Simulation summary

Crystal & Symmetry & System & Theory & Remark & Calculated E_gap [eV] & lab value \\
\hline
Mn2CoPd3 & Cmmm, orthorhombic & - & SOGGA & - & 0.00 & - \\
Cu2CoS3 & Pmmn & -0.5% uniaxial strain along [001] & DFT-PBEsol & - & 0.00 & - \\
ullmannite-type IrBiSe & - & uniaxially strained by +0.8% along [111] & DD-r²SCANH & - & 0.99 & - \\
La2Te2S & R-3m, rhombohedral & - & HSE06+D3 & - & 1.70 & - \\
WIr2Co & I4/mmm, tetragonal & parallel spins & DFT (r2SCAN) & - & 0.00 & - \\
1T-HfS2 & P-3m1 & -1% uniaxial strain along [0001] & HSE12 & - & 2.19 & unstrained HfS2 (1T layered, P-3m1): band gap = 2.0 eV \\
B5AlP5As & P3m1, trigonal & uniaxially strained by +3% along [11-20] & DFT-PBEsol & - & 0.00 & - \\
Ti2Rh4Ni2B & I4/mmm, tetragonal & +2% axial strain along [110] at fixed cross-section & DFT (r2SCAN) & - & 0.00 & - \\
C5H8Cl8V2O5 & P2_1/c, monoclinic & - & DD-r²SCANH & - & 2.97 & - \\
CdAs2 & I4_122, tetragonal & (110)-plane biaxial strain: +1% & WC & - & 0.22 & unstrained CdAs2 (I4122): band gap = 1.0 eV (approximate value, crystalline) \\
ordered SnS0.75Se0.25 & Amm2, orthorhombic & - & GW (G₀W₀@HSE06) & - & 0.71 & SnS0.75Se0.25 (alloy, orthorhombic, Pnma): smallest direct gap = 1.2 eV (film, UV-Vis transmission) \\
Ta2O5 & C2/m, monoclinic & uniaxially strained by -2.4% along [100] & DFT-PBEsol & - & 3.12 & unstrained Ta2O5 (phase not stated): band gap = 4.0 eV \\
Au3Cd4 & I4/mmm, tetragonal & - & DFT-PBEsol & - & 0.00 & - \\
C2H4N2NiO4 & P2_1/c, monoclinic & - & HISS & not the ground state & 6.13 & - \\
Ba6Au3Sb2As & C2/m, monoclinic & ordered variant in Immm & HISS & doubtful: the k-points may have missed a band edge, or a crossing of bands & 1.04 & - \\
TiIrCu4 & F-43m & +2.4% biaxial strain in the (001) plane & hybrid DFT (HSE06) & - & 0.00 & - \\
CaSc2O4 & Pnma, orthorhombic & shear strain of +5.4% between the [100] and [010] directions & MN12-SX & - & 5.48 & - \\
ScInAlN3 & P3m1 & +2.4% uniaxial strain along [0001] & hybrid DFT (HSE06) & - & 1.87 & - \\
MnO4 & P2/m, monoclinic & ferromagnetic & DFT (LDA) & - & 0.00 & - \\
In3Ga5As7Sb & Pm & on the lattice of In3Ga5P7Sb & DFT (r2SCAN) & - & 0.00 & - \\
CSe2 & Pbcn & - & evGW0@r²SCAN & - & 4.94 & - \\
Rn & Fm-3m, cubic & input structure in space group R-3m & r²SCAN+D3(BJ) & - & 5.52 & - \\
Sc4In3Se & Cmmm, orthorhombic & - & vdW-DF-cx & - & 0.00 & - \\
M'-YTaO4 & P2/c & - & AM05 & - & 4.08 & optical gap = 5.1 eV (at an unstated temperature, from absorption and luminescence, on a powder) \\